Simulation summary

Within PBEsol, ordered ScAl3As0.5P1.5 (space group Amm2, no. 38) (remark: doubtful: it relaxed to a cell whose proportions differ from the given one's by over 8%) is found to have a volume of 17.2 Å³ per atom.

ZrSn2PtSe8 (space group P2/m, no. 10) was studied in HSE06+D3, where its calculated smallest direct gap equals 0.966 eV.

Eu2SnSeTe2 (space group Immm, no. 71) was studied in PBEsol, where its volume equals 30.7 Å³ per atom.

Within SCAN, Ag2Al (space group Immm) is found to have a calculated band gap of 0.00 eV.

Cd2GePbP4 (space group I-4, no. 82) was studied in SevenNet-0 (machine-learned potential), where its shear modulus (Hill average) equals 12.98 GPa, its Young's modulus (Hill average) equals 35.74 GPa, its elastic constant C11 equals 59.52 GPa, its elastic constant C12 equals 42.04 GPa, its elastic constant C13 equals 43.04 GPa and its elastic constant C33 equals 61.08 GPa.

Within HSE06, TiVO4 (space group Pmc21, no. 26) (remark: doubtful: it includes the strain energy of another functional's geometry) is found to have an energy of formation of -2.84 eV per atom.

Within PET-MAD-S 1.6 (machine-learned potential), Ca2Ta2O7 (space group Fd-3m) (+0.8% uniaxial strain along [111]) is found to have a volume of 12.9 Å³ per atom. In experiments on unstrained Ca2Ta2O7 (Fd-3m), the volume is 12.67 Å³/atom (diffraction).

Within PBEsol, KVS2O8 (space group C2/m, no. 12) is found to have an energy of formation of -1.83 eV per atom.

Within PET-MAD-S 1.6 (machine-learned potential), B2PN (space group I-42d, no. 122) is found to have a lowest optical phonon at the zone centre (negative if imaginary) of 408.3 cm⁻¹.

Within SevenNet-l3i5 (machine-learned potential), Ba3ScAlO6 (space group Cmcm) is found to have an energy of formation of -2.90 eV per atom.

LaLiCdAs2 (space group P3m1) (+0.75% biaxial strain in the (0001) plane) was studied in HSE06, where its strain normal to the (0001) plane equals -0.500 %.

Within PBEsol, Gd2Zn2In (space group P4/mbm) (remark: without LO-TO splitting) is found to have a top optical phonon of 203 cm⁻¹.

Within r²SCAN, Mn4Si7 (space group P-4c2) (-0.8% uniaxial strain along [001]) (remark: doubtful) is found to have a mean electron mass of 1.66 electron masses.

Within r²SCAN, Mn3N2 (manganese(II) nitride) (space group I4/mmm, no. 139) (-3% uniaxial strain parallel to [001]) (remark: not the ground state) is found to have a net moment of 1.79 μB per atom.

MgS (magnesium sulfide) (space group P3m1, no. 156) was studied in r²SCAN, where its density equals 2.062 g/cm³, its mean distance to the nearest neighbour equals 2.451 Å, its lattice constant a equals 4.010 Å, its lattice constant c equals 45.63 Å and its mean distance from the Mg site to its 4 nearest neighbours equals 2.452 Å. As measured, MgS (Fm-3m) has a density of 2.68 g/cm³ (pycnometry).

ordered BaAl1.5Ga0.5O4 (space group P3, no. 143) was studied in HSE06, where its calculated band gap equals 5.41 eV.

Gd6GeTe3Se2 (space group C2/m) was studied in HISS (remark: not the ground state), where its density of states within about 0.4 eV of the Fermi level equals 0.326 states/eV per atom, its spin polarisation near the Fermi level equals 7.97 % and its largest spin moment on one atom equals 7.148 μB.

Within PBEsol, NaAgF2 (space group Pmma, no. 51) is found to have a lowest optical phonon at the zone centre (negative if imaginary) of 74.37 cm⁻¹.

Within r²SCAN, CsSrH3 (space group Pm-3m, no. 221) (+2% uniaxial strain parallel to [001]) is found to have a lowest optical phonon at the zone centre (negative if imaginary) of 65.20 cm⁻¹.

In2Al5As6P (space group R3m, no. 160) was studied in r²SCAN, where its energy of formation equals -0.55 eV per atom.

BaLuP2O8 (space group P-3m1) (at 8 GPa) was studied in r²SCAN, where its lattice constant a equals 5.231 Å, its lattice constant c equals 7.219 Å, its density equals 4.875 g/cm³, its mean distance to the nearest neighbour equals 1.672 Å, its shortest distance from O to its first shell of neighbours equals 1.521 Å and its longest distance from O to its first shell of neighbours equals 1.523 Å.

Within LDA, HfN (hafnium nitride) (space group P63/mmc, no. 194) (-0.75% uniaxial strain parallel to [0001]) is found to have a density of states within about 0.2 eV of the Fermi level of 0.256 states/eV per atom.

C52H32N6 (space group P-1, no. 2) (pressure: 1 GPa) was studied in rVV10, where its lowest optical phonon at the zone centre (negative if imaginary) equals 41.39 cm⁻¹.

SrMnNiAs2 (space group I-4m2, no. 119) was studied in r²SCAN, where its energy of formation equals -0.79 eV per atom.